beta-indium(II) selenide, Fe$_\text{In}$, 1 in 16 by r2SCANh -> computed widest band gap in the vicinity of the Fermi level 0.937 eV, computed HOMO-LUMO gap 0.937 eV, cell spin magnetic moment 5 Bohr magnetons, highest spin moment of any atom 3.749 Bohr magnetons [measured: undoped InSe (P63/mmc): band gap 1.34 eV (single crystal, 17 K, optical absorption edge)]